Computed values

SrCaMgAsSb (#36) by DD-r²SCANH → calculated band gap 1.93 eV
Cu3MoN4 (#31) by HISS → calculated band gap 0.00 eV
VInF3 (#221), ε_biax = -3% in the (111) plane by DFT-PBEsol → calculated band gap 0.31 eV
Mg5Se3Te2 (#160) by hybrid DFT (HSE06) → calculated band gap 2.54 eV
Sr2AlTaO6 (#12) by TPSSh → calculated band gap 4.63 eV
NbO (#129) by PBEsol+DMFT → calculated band gap 0.00 eV [experiment: NbO (NaCl type, Pm-3m): band gap 0 eV (a metal, no gap)]
Cd4MgS4Se (#160), ε_biax = +0.8% in the (11-20) plane by hybrid DFT (HSE06) → calculated band gap 1.77 eV
HfZr2C3 (P3m1), +0.8% biaxial strain in the (0001) plane by hybrid DFT (HSE06) → calculated band gap 0.90 eV
SrAu2 (Fd-3m) by hybrid DFT (HSE06) → calculated band gap 0.00 eV
Cd3ZnTe2S2 (Pmm2) by vdW-DF-cx → calculated band gap 0.55 eV
In3AlAs2P2 (#156) by hybrid DFT (HSE06) → calculated band gap 1.30 eV
MgGa4O7 (#15), P = 6 GPa by DFT-PBEsol → calculated band gap 2.83 eV
Lu2S3 (#11) by DD-RSH-CAM → calculated band gap 3.50 eV [experiment: Lu2S3 (R-3c): band gap 3.2 eV]
RbCd4P2As (R-3m), +0.5% biaxial strain in the (0001) plane by DFT (LDA) → calculated band gap 0.00 eV
HfTi3Zn2 (#99) by OFR2 → calculated band gap 0.00 eV
CaMg2Sb2 (#164), +0.5% axial strain in the [11-20] direction by hybrid DFT (HSE06) → calculated band gap 1.30 eV
CsRbSn2O3 (R-3m), at 6 GPa by QSGW → calculated band gap 2.01 eV
MgSnSi2Sb4 (#82) by DFT (r2SCAN) (remark: doubtful: it relaxed to a cell whose proportions differ from the given one's by over 8%) → calculated band gap 0.00 eV
PtAg3 (#221), +1% axial strain in the [001] direction by hybrid DFT (HSE06) → calculated band gap 0.00 eV
Ge7Si (#215) by DFT-PBEsol → calculated band gap 0.17 eV
HfWN2 (#187) by optB88-vdW → calculated band gap 0.00 eV
Sr2HgGe (#139) by DFT-PBEsol → calculated band gap 0.16 eV
MgPt (#123) by DFT-PBEsol → calculated band gap 0.00 eV
ZrSiC2 (#186), ε_biax = -0.75% in the (0001) plane by hybrid DFT (HSE06) → calculated band gap 1.52 eV
CaMgZnWO6 (#146) by DD-r²SCANH → calculated band gap 5.56 eV
ZnGeP2 (P-4m2) by HISS+SOC → calculated band gap 1.25 eV [experiment: ZnGeP2 (I-42d): band gap 2.0 eV (single crystal, absorption edge and electroreflectance)]
Be2Zn3Se4Te (#160) by hybrid DFT (HSE06) → calculated band gap 2.51 eV
CoNi3Si8 (Pm-3m), -2.25% uniaxial strain along [110] by hybrid DFT (HSE06) → calculated band gap 0.00 eV
HfCoNiSi3 (R3m), -1% biaxial strain in the (0001) plane by hybrid DFT (HSE06) → calculated band gap 0.00 eV
luzonite Cu3AsS4 by hybrid DFT (HSE06) (remark: doubtful) → calculated band gap 0.72 eV [experiment: band gap 1.2 eV]
Ca5MgSSe5 (#8) by DFT (LDA) → calculated band gap 2.05 eV
Mn (#166) by hybrid DFT (HSE06) → calculated band gap 0.00 eV [experiment: Mn (β, P4132): band gap 0 eV (metallic, no gap)]